| compound | space group | case | method | remark | computed E_gap [eV] | experiment |
|---|---|---|---|---|---|---|
| monoclinic Na9Sm6NbO16 | P2 | - | HSE06 | 4f levels left out | 4.55 | - |
| chalcopyrite-type ZnSiP2 | - | - | DD-RSH-CAM with spin-orbit coupling | - | 2.02 | band gap 2.07 eV (chalcopyrite, pseudodirect) |
| RbCu3Br4 | P2 | - | HSE06 | - | 3.16 | - |
| tetragonal K3Fe2F7 | I4/mmm | - | r²SCAN | - | 1.12 | - |
| trigonal Fe3Ir4Ga | P-3m1 | - | r²SCAN | - | 0.00 | - |
| tetragonal RbAuCl2 | I-42m | - | HSE06 | - | 3.64 | - |
| tetragonal Tl2PdSnS4 | I4/mcm | - | HSE06 | - | 0.94 | - |
| scheelite-type YVO4 | - | - | r²SCAN | - | 3.17 | YVO4 (zircon, I41/amd): band gap 3.8 eV (single crystal, optical absorption and reflectance) |
| cubic BaClF | F-43m | - | r2SCAN0 | - | 8.64 | - |
| KSnBi | P63mc | - | HSE06 | - | 0.10 | - |
| rhombohedral Sc2CF2 | R-3m | - | r2SCAN+rVV10 | - | 1.21 | - |
| Ruddlesden-Popper Sr4Fe3O10 | - | - | r²SCAN | - | 0.00 | - |
| tetragonal SmVO4 | I4_1/amd | - | HSE06 | 4f levels left out | 4.51 | - |
| LuYCu2Te4 | P2/m | - | HSE06 | - | 0.78 | - |
| Cs2HgF4 | I4/mmm | - | HSE06 | - | 3.85 | - |
| cubic Hg3C2H2 | I2_13 | - | an optimally tuned hybrid with spin-orbit coupling | - | 5.23 | - |
| YInSe2 | R-3m | - | DD-r2SCANH with spin-orbit coupling | - | 1.40 | - |
| monoclinic CaCu2TeBr2 | C2/m | - | HSEsol | - | 0.57 | - |
| EuIrGaSn | Amm2 | - | r²SCAN | - | 0.00 | - |
| Nb2CS MAX phase | - | - | PBE | - | 0.00 | band gap 0 eV (a metal, no gap) |
| tetragonal Ca3As2 | P-4m2 | - | DD-r2SCANH with spin-orbit coupling | - | 2.67 | - |
| hexagonal Na2AgP | P6_3/mmc | - | HSE06 | - | 0.23 | - |
| hexagonal CsCuTe | P6_3/mmc | - | HSEsol | - | 1.47 | - |
| cubic Ti3Ni | Pm-3n | spin polarisation off | r²SCAN | - | 0.00 | - |